Calculated properties

Rh1 Ta8, thin film exposing the (110) face, approximately 14 Å thick, with Nb on the outermost Ta sites by GGA-PBEsol -> density of states within about 0.2 eV of the Fermi energy 0.932 states/eV per atom
Ba1 Cu1 Sn3(100) slab (I4mm, No. 107), 9.8 Å thin film by GGA-PBEsol -> mean nearest-neighbor separation 2.798 Å, separation of the film's two opposite outermost atomic planes 7.449 Å, shortest interatomic contact 2.543 Å
Ag2 Au2 La1(100) slab (I4/mmm, No. 139), 4.0 Å thin film by LDA -> workfunction 4.36 eV
Ga1 Ru1 Sr1(101) slab (P4/nmm, No. 129), 15.1 Å thin film by LDA (remark: doubtful: it includes the strain energy of another functional's geometry) -> surface energy σ 1.15 J/m^2
Ag1 Sn5(100) slab (Cmmm, No. 65), 10.0 Å thin film by GGA-PBEsol (remark: doubtful) -> density of states within about 0.2 eV of the Fermi energy 0.461 states/eV per atom
Sc6RuTe2 (P31m), Y substituting for Sc (11-fold site), 1 in 18 by r²SCAN -> density of states within about 0.4 eV of the Fermi energy 0.827 states/eV per atom
Ag1 Co2 Cu1 (I4/mmm, No. 139) by r²SCAN -> density of states within about 0.2 eV of the Fermi energy 0.450 states/eV per atom, average electron speed at the Fermi level 5.263 10⁵ m/s, degree of spin polarisation around E_F -41.12 %, maximum spin magnetic moment on a single atom 2.031 Bohr magnetons
BaOsFeO6 (P312), neutral Fe interstitial, 27-atom cell, from the pure elements by GGA-PBEsol (remark: doubtful) -> E_f -0.28 eV
Pd3 V1(0001) slab (P6₃/mmc, No. 194), 4.4 Å thin film by HSE06 -> calculated electronic band gap 0.00 eV
Co6 Ni4 Si19 Zn1 (C2, No. 5) by r2SCAN+rVV10 -> density of states within about 0.4 eV of the Fermi energy 0.260 states/eV per atom
MoVSeTe3 (C2/m), sheet, 3 layers by rVV10 -> mean nearest-neighbor separation 2.621 Å, distance between the outermost atomic planes 17.44 Å, average spacing between adjacent layers 6.883 Å
UNi4Zn (F-43m), Hf substituting for U, 1 in 4 by HSE06 -> ΔE_sub -1.06 eV
Hf5 N4 (R3̄m, No. 166), C substitutional on N (site 2 of 2), 1/16 substitution by r2SCAN+rVV10 -> density of states within about 0.4 eV of the Fermi energy 0.391 states/eV per atom
In1 Zr3 (I4/mmm, No. 139), neutral Zr vacancy (site 2 of 2), Zr-rich environment, 36 atoms per supercell by GGA-PBEsol -> E_f 2.10 eV
cubic Zr₂C(001) slab (Fd3̄m, No. 227), 7.0 Å thin film by r2SCAN+SOC -> surface energy σ 1.84 J/m^2
Bi1 Sb2 Te3 (P3̄m1, No. 164), I substitutional on Te (next to 3 Sb), 1/18 substitution by PET-OMAD-S+D3(BJ) (machine-learned potential) -> ΔE_sub -0.21 eV
Al7As4Sb3 (Cm), neutral As-on-Sb antisite (site 3 of 3), 28-atom cell, from the pure elements by r²SCAN -> E_f -0.72 eV
wolframite-type NiMoO4 (P2/c) by HSE06 -> calculated width of the largest electronic gap close to E_F 2.491 eV, calculated gap between the highest occupied and lowest unoccupied levels 2.491 eV, maximum spin magnetic moment on a single atom 1.692 Bohr magnetons; vs lab value: band gap = 1.7 eV (polycrystal, 295 K, optical reflectance edge); NiMoO4 (C2/m): ordered moment = 1.62 μB (for Ni, 1.5 K, neutron powder diffraction)
MgYRh4Sb2 (R-3m) by MACE-MPA-0 (machine-learned potential) -> B_0 122 GPa
Ta2Si (I4/mcm), Be substituting for Si, 1 in 8 by HSE06 -> density of states within about 0.4 eV of the Fermi energy 0.417 states/eV per atom
D022 NbAl₃, Cd substitutional on Al (site 2 of 2), 1/27 substitution by GGA-PBEsol -> density of states within about 0.4 eV of the Fermi energy 0.224 states/eV per atom
CrF5 (C2/c) by PBEsol+DMFT -> long-time d-shell moment in the paramagnet (maximum over sites) 1.004 Bohr magnetons, largest equal-time local magnetic moment of any d shell 1.684 Bohr magnetons
Co4 Hf1 V1 (F4̄3m, No. 216), neutral Co vacancy, 24-atom supercell, referenced to the pure elements by optB86b-vdW (remark: doubtful: it includes the strain energy of another functional's geometry) -> E_f 1.86 eV
CaCoO2 (Cmmm) by HISS -> maximum spin magnetic moment on a single atom 2.688 Bohr magnetons